When a film, in (0001) orientation, of La₃Y (about 9 Å thick, with Ca for the outermost La) is calculated with PBEsol, the calculated band gap is 0.0 eV.
We ran HSE06@PBE on the (111) surface of cubic K2PtBr6 (space group Fm-3m) (11.5 Å film) and found that its calculated smallest direct gap is 2.366 eV.
When a film, in (110) orientation, of CoFe (about 12 Å thick) is calculated with LDA, the lattice constant a is 2.763 Å, the lattice constant b is 3.907 Å, the mean distance to the nearest neighbour is 2.362 Å and the height between the outermost atoms is 9.835 Å.
When a nanosheet of InGaSe₂ (space group #160) (1 layer) is calculated with PBE0@PBE (remark: doubtful), the ionization potential is 6.7 eV.
When the (001) surface of CdAl5 (space group P2/m) (14.4 Å film) is calculated with WC (remark: doubtful: it includes the strain energy of another functional's geometry), the surface energy is 0.9 J/m².
We ran r2SCAN on Ga2Al4P2Sb3As (space group P1) and found that its energy of mixing from GaAl2PAs2 and GaAl2PSb2 in the Cm structure is 7.420 meV/atom.
When Ti₂MoWSi₈ (space group #21) is calculated with PET-OMAD-S (machine-learned potential), the transverse speed of sound in a polycrystal is 4.398 km/s and the elastic Debye temperature is 608.0 K.
When a nanosheet of Hf₂S₃Se (space group #8) (2 layers) is calculated with PBE0@PBE, the calculated smallest direct gap is 2.514 eV.
When HfTiN₂ (space group #123) is calculated with PBEsol, the lattice constant a is 3.104 Å, the lattice constant c is 4.372 Å, the density is 10.03 g/cm³, the mean distance to the nearest neighbour is 2.186 Å and the shortest distance between two atoms is 2.186 Å.
When In2GaPAs2 (space group Cm) is calculated with PBE0@PBE, the calculated band gap is 1.6 eV.
When a (010) slab of LiBC₅ (space group #38) (11.5 Å film) is calculated with PBEsol, the electron affinity is 5.0 eV.
When the point defect Br_Se (next to 3 Nb) in VNbSe₂S₂ (space group #156) (1 in 8) is calculated with vdW-DF-cx (remark: doubtful), the net spin moment of the cell is 3.125 μB.
We ran r2SCAN on a (100) film of WP (about 9 Å thick) and found that its density of states within about 0.2 eV of the Fermi level is 0.519 states/eV per atom.
We ran AM05 on bismuth selenochloride (space group #62) (remark: doubtful: it includes the strain energy of another functional's geometry) and found that its energy of formation is -0.7 eV per atom.
We ran HSE06 on a (112̄0) slab of CdHgSSe (space group #160) (4.2 Å film) and found that its calculated smallest direct gap is 2.463 eV.
We ran HSE06@PBE on alpha-quartz silica and found that its calculated band gap is 7.5 eV. As measured, SiO2 (P3221) has a band gap of 9.0 eV (quartz, approximate).
When a (110) slab of TiNiCuZn (space group #99) (6.5 Å film) is calculated with PBEsol, the calculated band gap is 0.0 eV.
When a (010) slab of NbVO₅ (space group #8) (5.5 Å film) is calculated with HSE06, the calculated band gap is 3.3 eV.
When Hf₂ZrS₃Se₃ (space group #156) is calculated with PBE+D3(BJ), the energy of formation is -1.5 eV per atom.
We ran PBEsol on Cu₂InAlO₄ (space group #12) (remark: doubtful) and found that its static permittivity is 9.
When a (010) slab of Cd₃SSe₂ (space group #44) (19.1 Å film) is calculated with PBEsol, the mean distance to the nearest neighbour is 2.552 Å, the distance between the film's outermost nuclei is 17.39 Å and the shortest distance between two atoms is 2.482 Å.
We ran PBEsol on karrooite (magnesium dititanate) (space group #63) and found that its volume is 11 Å³ per atom. In experiments on MgTi2O5 (Cmcm), the volume is 11.37 Å³/atom (diffraction).
We ran MACE-MPA-0 (machine-learned potential) on K3AgCr2O8 (space group P-3m1) and found that its volume is 17 Å³ per atom.
We ran PBE on the (010) surface of As2Sb2S3Te3 (space group C2/m) (6.0 Å film) and found that its electron affinity is 4.7 eV.
When CoIrSi₄ (space group #123) is calculated with vdW-DF, the density of states within about 0.2 eV of the Fermi level is 0.359 states/eV per atom.
We ran PBEsol on the point defect Fe_Co in TaNbCo₄ (space group #216) (1 in 16) and found that its substitution energy is 0.0 eV.
When N substituting for O (site 3 of 6) in Al3GaO6 (space group Cm) (1 in 24) is calculated with r2SCAN, the substitution energy is 5.7 eV.
When the point defect V_In⁰ in indium phosphide (32-atom cell, P-rich) is calculated with r2SCAN, the defect formation energy is 4.1 eV.
When a neutral O vacancy (next to 1 Sb and 2 V) in SbVO4 (space group I-4m2) (24-atom cell) is calculated with PBEsol, the density of states within about 0.4 eV of the Fermi level is 0.375 states/eV per atom, the spin polarisation near the Fermi level is -3.59 %, the net spin moment of the cell is 0.593 μB and the largest spin moment on one atom is 1.304 μB.
We ran PBEsol on InBP₂ (space group #160) and found that its lattice constant a is 3.628 Å, its lattice constant c is 18.80 Å, its density is 4.360 g/cm³, its mean distance to the nearest neighbour is 2.118 Å and its shortest distance between two atoms is 1.933 Å.
We ran PBEsol on the point defect B_C (site 7 of 8) in SnSi₇C₈ (space group #160) (4.17% B) and found that its lattice constant a is 3.143 Å, its lattice constant c is 62.20 Å, its mean distance from the doped site to its 4 nearest neighbours is 1.950 Å and its change in volume per atom is 0.738 %.
When a (100) slab of Ge₂Si (space group #74) (5.9 Å film, hydrogen-capped) is calculated with PBEsol, the calculated band gap is 1.4 eV.